Computed values

compound, symmetry, case, functional, remark, result, experiment
SiS2, P21/c, -, "r2SCAN+rVV10, without spin-orbit coupling, over all directions", -, effective mass of electrons 0.59 m_e, -
Ti4GaGe3Sb3Te, P-4m2, -, r2SCAN, -, incompressibility 61 GPa, -
hexagonal osmium chloride OsCl3, "P63/mcm, #193", -, r2SCAN+rVV10, -, incompressibility 23 GPa, -
rhombohedral thallium dysprosium indium selenide TlDy4In3Se8, "R-3m, #166", -, HSE06, 4f levels left out, calculated electronic band gap E_g with SOC included 1.20 eV, -
rhombohedral zirconium tantalum tin carbide ZrTa2SnC2, "R3m, #160", -, PBEsol, -, magnetic moment per atom 0.00 μB/atom, -
NbTeI, C2/m, -, r2SCAN+D4, -, formation energy per atom -0.61 eV per atom, -
cubic Li2PdSn intermetallic, "F-43m, #216", (110) surface plane, r2SCAN, "on (110), next to Li and Pd", "adsorption energy ΔE_ads of H2 dissociated into neighboring fragments, calculated with r2SCAN -0.10 eV", -
orthorhombic magnesium zinc ruthenium oxide Mg31Zn8RuO40, "Cmmm, #65", -, r2SCAN, -, magnetic moment per atom 0.00 μB/atom, -
tetragonal BaGeP2, "P41212, #92", -, r2SCAN, -, ρ_calc 4.32 g/cm3; signed distance to the hull of all other phases (positive above) 24 meV per atom; E_coh per atom 3.92 eV per atom, -
orthorhombic BiWSbO6, "Pca21, #29", -, r2SCAN, -, atomic volume 13.9 Å³ per atom, -
trigonal Dy6Ge2SiS14, "P3, #143", -, r2SCAN, 4f moments left out, magnetic moment per atom 0.00 μB/atom, -
orthorhombic AlSi2C2N, "Cmc21, #36", -, r2SCAN, -, calculated bandgap energy 3.18 eV, -
TaV3SiTe4, Ama2, -, PBEsol, -, formation energy per atom -0.49 eV per atom, -
Sr3MgCdSb2Te2, P3m1, -, r2SCAN+rVV10, -, ρ_calc 4.96 g/cm3; signed distance to the hull of all other phases (positive above) 31 meV per atom; E_coh per atom 3.49 eV per atom, -
rock-salt GaN, "Fm-3m, #225", -, r2SCAN, -, atomic volume 9.4 Å³ per atom, GaN (P63mc): volume 11.52 Å³/atom (diffraction)
monoclinic silver magnesium tin telluride Ag2Mg7SnTe10, "P2, #3", "neutral Ag vacancy (VAg), Ag-rich", r2SCAN+rVV10, -, defect formation energy 1.06 eV, -
monoclinic Zn2Ge2As3P, "C2, #5", -, HSE06, -, calculated minimum direct energy gap 1.35 eV, -
monoclinic cesium zinc tin sulfide Cs2ZnSnS4, "C2, #5", -, r2SCAN+rVV10, -, atomic volume 31.6 Å³ per atom, -
cubic Cs3TeF, "Pm-3m, #221", -, G0W0 from r2SCAN, -, calculated fundamental band gap from G₀W₀ 4.17 eV, -
rhombohedral scandium tantalum mercury carbide Sc2Ta3Hg2C4, "R-3m, #166", -, r2SCAN, -, incompressibility 154 GPa, -
hexagonal La2O3, "P-3m1, #164", (01-11) surface plane, r2SCAN, -, surface energy σ 0.76 J m⁻², -
tetragonal hafnium arsenide Hf5As4, "I4/m, #87", -, r2SCAN, -, formation energy per atom -0.82 eV per atom, -
orthorhombic sodium gallium oxide NaGaO2, "Pnma, #62", (101) surface plane, r2SCAN+rVV10, -, surface energy σ 0.81 J m⁻², -
orthorhombic YIrAl2 intermetallic, "Cmcm, #63", -, r2SCAN, -, ρ_calc 7.30 g/cm3; signed distance to the hull of all other phases (positive above) 37 meV per atom; E_coh per atom 5.54 eV per atom; N(E_F) 0.59 per eV per atom, -